Computed values

Q: What does r²SCAN+rVV10 give for Fe(OH)Br [C2/m, No. 12]?
A: The volume is 14.4 Å³ per atom.

Q: What does optB86b-vdW give for ThSiCl [P-3m1, No. 164]?
A: The volume is 24.7 Å³ per atom.

Task: estimate the rev-vdW-DF2 result for AcHCl2 [P63/mmc, No. 194].
Answer: volume 24.6 Å³ per atom

Q: What does PBE give for RbVF6 [Fm-3m, No. 225]?
A: The volume is 25.2 Å³ per atom.

Q: What does r2SCAN give for ordered Cs0.75Na0.25Pb [Pmmn, No. 59]?
A: The volume is 48.9 Å³ per atom.
Experiment gives Cs0.75Na0.25Pb (Cmcm) a volume of 43.46 Å³/atom (diffraction).

Q: What does r2SCAN give for BeAlBC2 [P2/m]?
A: The volume is 7.2 Å³ per atom.

Q: What does r2SCAN give for CaGe2P2 [R-3m]?
A: The volume is 20.7 Å³ per atom.

Q: What does HSE06 give for LiCaAlF6 (lithium calcium aluminium fluoride) [P-31c, No. 163]?
A: The volume is 11.7 Å³ per atom.
When it is measured, the volume is 11.57 Å³/atom (diffraction).

Q: What does PBE give for LaMgAg2 [Fm-3m, No. 225]?
A: The volume is 24.0 Å³ per atom.

Task: estimate the PBEsol result for Ba2CoSbO6 [C2/c, No. 15].
Answer: volume 13.1 Å³ per atom

Q: What does r²SCAN+rVV10 give for Gd2NiSb4 [P-4m2, No. 115]?
A: The volume is 24.9 Å³ per atom.

Q: What does r2SCAN give for LiCu2NbS4 [I-4, No. 82]?
A: The volume is 19.4 Å³ per atom.

Task: estimate the r2SCAN result for Lu2Zr3Ga4 [Cmcm].
Answer: volume 20.4 Å³ per atom

Task: estimate the PBE result for Ca2AsH [R-3m].
Answer: volume 23.2 Å³ per atom

Q: What does r2SCAN give for BHS [R-3, No. 148]?
A: The volume is 11.1 Å³ per atom.

Q: What does r²SCAN+U give for Co8O9 [Cm, No. 8]?
A: The volume is 12.4 Å³ per atom.

Q: What does r2SCAN give for Li4CrO4 [Cmcm, No. 63]?
A: The volume is 9.6 Å³ per atom.

Task: estimate the r²SCAN+rVV10 result for MnNiP [P-62m, No. 189].
Answer: volume 11.7 Å³ per atom

Task: estimate the r²SCAN+rVV10 result for Ba2ReO4 [I4/mmm, No. 139].
Answer: volume 15.4 Å³ per atom

Task: estimate the HSE06 result for LaLuO3 (lanthanum lutetium oxide) [P3m1, No. 156].
Answer: volume 14.6 Å³ per atom

Q: What does r2SCAN give for LuCdAl [P-3m1, No. 164]?
A: The volume is 21.7 Å³ per atom.

Q: What does PBE give for Li3Ga [Fm-3m]?
A: The volume is 16.0 Å³ per atom.

Q: What does r²SCAN+U give for CrB2O4 [P21/c, No. 14]?
A: The volume is 9.8 Å³ per atom.

Q: What does r2SCAN give for La2GaGe2 [Immm, No. 71]?
A: The volume is 24.8 Å³ per atom.